{"formula": "Ga2SeS", "sg": "P3m1, #156", "case": "two-dimensional crystal, 2-layer slab", "xc": "r²SCAN", "theoretical smallest direct gap [eV]": 2.296}
{"formula": "hexagonal Y2O3", "sg": "P-3m1, #164", "xc": "HSE06@PBE", "theoretical smallest direct gap [eV]": 6.368, "measured": "Y2O3 (Ia-3): band gap = 5.7 eV"}
{"formula": "GeSi2", "sg": "Imm2, #44", "xc": "HSE06@PBE", "theoretical smallest direct gap [eV]": 1.677}
{"formula": "Al2PAs(11-20)", "sg": "R3m, #160", "case": "5.9 Å thin film", "xc": "HSE03", "theoretical smallest direct gap [eV]": 0.750}
{"formula": "Cd5MgS5Se(10-10)", "sg": "P31m, #157", "case": "6.2 Å thin film", "xc": "r²SCAN", "theoretical smallest direct gap [eV]": 2.586}
{"formula": "ZrPtGe", "sg": "F-43m", "case": "(110) surface, 8.7 Å film", "xc": "PBEsol", "remark": "doubtful: the gap is so narrow that the bands may be crossed or inverted", "theoretical smallest direct gap [eV]": 0.132}
{"formula": "CdS", "sg": "P63mc", "case": "(10-10) surface, 10.9 Å film", "xc": "PBEsol", "theoretical smallest direct gap [eV]": 1.133, "measured": "bulk CdS (zincblende, F-43m): band gap = 2.4 eV (300 K, direct)"}
{"formula": "orthorhombic CaH2(010)", "case": "5.3 Å thin film", "xc": "HSE06@PBE", "theoretical smallest direct gap [eV]": 4.493}
{"formula": "hexagonal GeO2(0001)", "case": "5.8 Å thin film", "xc": "LDA", "theoretical smallest direct gap [eV]": 1.979, "measured": "bulk GeO2 (hexagonal, quartz type, P3121): band gap = 6.6 eV"}
{"formula": "Y2ScAlO6", "sg": "P-6m2, #187", "xc": "HSE03", "theoretical smallest direct gap [eV]": 4.600}
{"formula": "YScAlN3(100)", "sg": "C2/m, #12", "case": "14.4 Å thin film", "xc": "LDA", "theoretical smallest direct gap [eV]": 0.919}
{"formula": "MgZnF4(100)", "sg": "P-421m, #113", "case": "9.5 Å thin film", "xc": "HSE06", "theoretical smallest direct gap [eV]": 6.835}
{"formula": "Mg3ZnO4", "sg": "P3m1, #156", "xc": "HSE06@PBE", "theoretical smallest direct gap [eV]": 3.828}
{"formula": "InGaN2(11-20)", "sg": "P3m1, #156", "case": "10.1 Å thin film", "xc": "LDA", "theoretical smallest direct gap [eV]": 0.758, "measured": "In0.5Ga0.5N (alloy, wurtzite, P63mc): band gap = 1.75 eV (film, 295 K, optical absorption)"}
{"formula": "rock salt AlN(001)", "case": "6.1 Å thin film", "xc": "PBE0@PBE", "theoretical smallest direct gap [eV]": 5.029, "measured": "AlN (F-43m): smallest direct gap = 5.93 eV (film, spectroscopic ellipsometry)"}
{"formula": "Zn3S2Se(11-20)", "sg": "P3m1, #156", "case": "7.7 Å thin film", "xc": "PBE0@PBE", "theoretical smallest direct gap [eV]": 4.143}